* ordered AlP0.6As0.4 in C2: PBEsol polycrystalline longitudinal elastic wave velocity vl 6.868 km s⁻¹, transverse elastic wave velocity in the polycrystal 3.835 km s⁻¹, θD from the mean sound velocity 458.1 K
* Na2Cu2ZrO4 in C2/m: r2SCAN mean first-shell distance ⟨R⟩ for the O site 2.376 angstrom
* CrB-type ScSi, -2% uniaxial strain parallel to [010]: CHGNet 0.3.0 (machine-learned potential) total energy per atom referenced to zero strain 2.008 meV per atom, axial stress under uniaxial loading (tensile positive) -1.465 GPa
* WAs2 in C2/m, +1% (001) biaxial strain, out-of-plane dimension fixed: CHGNet 0.3.0 (machine-learned potential) lowest ω_opt(Γ) (< 0 if imaginary) 68.74 cm⁻¹
* 3R-AgInO2, -2.4% uniaxial strain parallel to [1-100]: PET-OMat-S (machine-learned potential) V/N 15 A^3/atom; vs measured: unstrained AgInO2 (R-3m): volume = 14.63 Å³/atom (diffraction)
* LaYO2Te in I4mm: r2SCAN hole conductivity effective mass (directional harmonic mean) 0.500 m₀
* ordered Ga0.5Al0.5As0.75Sb0.25 in C2: rev-vdW-DF2 (remark: without LO-TO splitting) highest-frequency Γ mode without LO–TO splitting 340 cm⁻¹
* BaZrO3 in I4/mcm: PBEsol lowest ω_opt(Γ) (< 0 if imaginary) 23.80 cm⁻¹, ⟨ε∞⟩ 4.942, orientationally averaged refractive index in the long-wavelength limit 2.223, signed birefringence (nε − nω) 0.011; vs measured: BaZrO3 (Pm-3m): electronic permittivity = 4
* Ga3P2As in Pmn21: SOGGA11-X calculated Eg 3.8 eV
* ordered GeS0.5Se1.5 in Cm: GLLB-SC average electron effective mass 0.55 m₀
* ordered WTiGe0.5Si3.5 in P4mm: optB86b-vdW formation enthalpy -0.3 eV atom⁻¹
* ordered Mg0.25Cd0.25Zn0.5Se in Pmm2: r2SCAN (remark: without LO-TO splitting) highest-frequency Γ mode without LO–TO splitting 323 cm⁻¹
* Pt2AuHg3 in P4/mmm, external pressure of 3 GPa: HISS (remark: without LO-TO splitting) highest-frequency Γ mode without LO–TO splitting 151 cm⁻¹
* HgZn3Se2Te2 in R3m, +2% uniaxial strain along [1-100], other dimensions held: CAM-B3LYP+SOC calculated minimum direct band gap 2.404 eV, total energy per atom referenced to zero strain 2.919 meV per atom, axial stress under uniaxial loading (tensile positive) 1.675 GPa
* YSc3O8 in Cm: TM (remark: doubtful: it includes the strain energy of another functional's geometry) formation enthalpy -3.0 eV atom⁻¹
* Sc2Zr2FeRuCo2 in I4mm, -1.2% biaxial strain in the (001) plane: PBEsol lowest ω_opt(Γ) (< 0 if imaginary) 123.1 cm⁻¹
* K2RbBiF6 in R3: r2SCAN ω_max(Γ) of the simulation cell 425.9 cm⁻¹, enthalpy of mixing ΔH_mix from the R3 end members Rb3BiF6 and K3BiF6 2.042 meV per atom
* MgPtIn in F-43m: PBEsol C44 22.70 GPa, isotropically averaged Drude plasma energy 7.107 eV, direction-averaged resistivity scaling figure of merit (ρ0λ) 9.730 10⁻¹⁶ Ω m², Poisson's ratio (Voigt–Reuss–Hill average) 0.381, polycrystalline longitudinal elastic wave velocity vl 3.737 km s⁻¹, transverse elastic wave velocity in the polycrystal 1.640 km s⁻¹
* MgTiPt2 in P4/mmm: PET-OMat-S (machine-learned potential) lowest ω_opt(Γ) (< 0 if imaginary) 74.61 cm⁻¹
* In2TeSe in Cm: HSE06+D3 distance from indium to the closest atom in its first coordination shell 2.682 angstrom, largest In–ligand distance in the first coordination shell 2.865 angstrom
* Y4Au3Zn in P4/mmm: HSE06 calculated Eg 0.0 eV
* YGaAl2N4 in Pmm2: optPBE-vdW calculated Eg 2.0 eV
* ordered TiZnIn0.5Ga0.5 in P-6m2: PET-OMAD-S (machine-learned potential) GH 62.11 GPa, Hill Young's modulus EH 156.4 GPa, C11 197.5 GPa, C12 91.12 GPa, C13 59.47 GPa, C33 167.8 GPa
* RbKNaP in F-43m: PBEsol formation enthalpy -0.2 eV atom⁻¹